Calculated properties

- mitrofanovite Pt3Te4 [R-3m], at 2 GPa: DFT (r2SCAN) unit cell dimension a 3.992 Å, lattice parameter c 35.70 Å, crystallographic density D$_x$ 11.08 g/cc, average nearest-neighbour interatomic distance 2.640 Å, shortest Pt–neighbor distance in the first coordination shell 2.605 Å, largest Pt–ligand distance in the first coordination shell 2.731 Å; vs experimental value: Pt3Te4 (trigonal layered mitrofanovite, R-3m) at ambient pressure: a = 3.99, c = 35.4 Å (single crystal, hexagonal setting, synchrotron X-ray diffraction)
- intermetallic RhSn$_2$ [Cmce, #64]: DFT (r2SCAN) unit cell dimension a 12.31 Å, b-axis length 6.330 Å, lattice parameter c 6.318 Å, crystallographic density D$_x$ 9.186 g/cc, average nearest-neighbour interatomic distance 2.759 Å, shortest Rh–neighbor distance in the first coordination shell 2.751 Å; vs experimental value: RhSn2 (CoGe2 type): density = 9.39 g/cm³ (low-temperature form)
- intermetallic MnFe$_4$Co$_2$Pd [I4/mmm, #139]: DFT-PBEsol unit cell dimension a 5.734 Å, lattice parameter c 5.727 Å, crystallographic density D$_x$ 8.865 g/cc, average nearest-neighbour interatomic distance 2.482 Å
- RuNi4Al5 [P3m1], at 2 GPa: DFT (r2SCAN) unit cell dimension a 2.724 Å, lattice parameter c 19.76 Å, crystallographic density D$_x$ 6.154 g/cc, average nearest-neighbour interatomic distance 2.438 Å, mean bond length between the Ru site and its 12 nearest neighbours 2.639 Å
- iron boride Fe$_3$B [I$\bar{4}$2m, #121]: DFT-PBEsol unit cell dimension a 8.429 Å, lattice parameter c 4.144 Å, crystallographic density D$_x$ 8.046 g/cc, average nearest-neighbour interatomic distance 2.110 Å; vs experimental value: Fe3B (phase not stated): density = 7.383 g/cm³ (X-ray)
- C$_7$H$_8$N$_4$O [P2$_1$, #4]: r²SCAN+D3(BJ) (remark: doubtful: two programs disagree under rVV10) unit cell dimension a 4.253 Å, angle between the a and c axes of the conventional cell 96.23 deg
- iron zinc silicide Fe$_2$ZnSi [P4/mmm, #123]: DFT-PBEsol unit cell dimension a 2.764 Å, lattice parameter c 5.743 Å, crystallographic density D$_x$ 7.765 g/cc, average nearest-neighbour interatomic distance 2.386 Å, shortest Zn–neighbor distance in the first coordination shell 2.512 Å, largest Zn–ligand distance in the first coordination shell 2.872 Å
- ordered Cd$_{0.2}$Zn$_{0.8}$O [Immm, #71]: DFT (r2SCAN) unit cell dimension a 3.065 Å, b-axis length 4.433 Å, lattice parameter c 15.47 Å, crystallographic density D$_x$ 7.174 g/cc, average nearest-neighbour interatomic distance 2.118 Å, shortest Cd–neighbor distance in the first coordination shell 2.217 Å
- intermetallic Y$_3$Ni [Cmcm, #63]: DFT (r2SCAN) unit cell dimension a 3.603 Å, b-axis length 12.20 Å, lattice parameter c 9.838 Å, crystallographic density D$_x$ 4.997 g/cc, average nearest-neighbour interatomic distance 2.774 Å
- intermetallic TiIrCuIn [F$\bar{4}$3m, #216], +1.6% (111) biaxial strain: DFT (r2SCAN) unit cell dimension a 6.328 Å, crystallographic density D$_x$ 10.98 g/cc, average nearest-neighbour interatomic distance 2.664 Å, shortest Cu–neighbor distance in the first coordination shell 2.678 Å, largest Cu–ligand distance in the first coordination shell 2.760 Å, ε$_{zz}$ (z normal to the (111) plane) -1.371 %
- ordered InSb$_{0.5}$As$_{0.5}$ [P$\bar{4}$m2, #115]: DFT (r2SCAN) unit cell dimension a 4.493 Å, lattice parameter c 12.61 Å, crystallographic density D$_x$ 5.559 g/cc, average nearest-neighbour interatomic distance 2.729 Å, shortest Sb–neighbor distance in the first coordination shell 2.810 Å, largest Sb–ligand distance in the first coordination shell 2.812 Å
- manganese platinum nitride Mn$_3$PtN [P$\bar{4}$m2, #115]: DFT-PBEsol unit cell dimension a 3.851 Å, lattice parameter c 3.813 Å, crystallographic density D$_x$ 10.98 g/cc, average nearest-neighbour interatomic distance 2.061 Å
- intermetallic Co$_3$Cu [P$\bar{6}$m2, #187], -1.6% (0001) biaxial strain: DFT-PBEsol unit cell dimension a 2.422 Å, lattice parameter c 8.162 Å, crystallographic density D$_x$ 9.627 g/cc, average nearest-neighbour interatomic distance 2.419 Å, shortest Cu–neighbor distance in the first coordination shell 2.422 Å, largest Cu–ligand distance in the first coordination shell 2.530 Å
- potassium sodium bismuth antimonide K$_6$Na$_6$BiSb$_3$ [Cm, #8]: DFT (r2SCAN) unit cell dimension a 23.47 Å, b-axis length 5.574 Å, lattice parameter c 9.655 Å, crystallographic density D$_x$ 2.732 g/cc, average nearest-neighbour interatomic distance 3.347 Å, angle between the a and c axes of the conventional cell 114.3 deg
- ZnCdHg$_3$S$_2$Te$_3$ [Pm, #6], -1% (001) biaxial strain: DFT (r2SCAN) unit cell dimension a 7.548 Å, b-axis length 4.341 Å, lattice parameter c 18.28 Å, crystallographic density D$_x$ 6.869 g/cc, average nearest-neighbour interatomic distance 2.608 Å, shortest S–neighbor distance in the first coordination shell 2.323 Å
- intermetallic FeCo$_4$Mn$_8$ [C2/m, #12], at a pressure of 8 GPa: DFT-PBEsol (remark: doubtful) unit cell dimension a 7.622 Å, b-axis length 3.419 Å, lattice parameter c 9.969 Å, crystallographic density D$_x$ 9.369 g/cc, average nearest-neighbour interatomic distance 2.401 Å, mean bond length between the Mn site and its 12 nearest neighbours 2.416 Å